Calculated properties

- tetragonal ordered Si₀.₁₂₅Ge₀.₈₇₅ [P4̄m2, no. 115]: DFT (r2SCAN) lattice parameter a 3.990 Å, c-axis length 11.26 Å, crystal density 4.970 g/cm3, mean NN distance 2.436 Å, shortest Ge–neighbor distance in the first coordination shell 2.415 Å, maximum first-shell Ge–neighbour separation r_max 2.453 Å
- monoclinic As1 Cu3 Se4 [Pm, no. 6]: DFT (r2SCAN) formation energy per atom -0.1 eV atom⁻¹; vs experimental value: As1 Cu3 Se4 (I-42m): formation enthalpy -150 kJ/mol (at 298 K, by electromotive force measurements)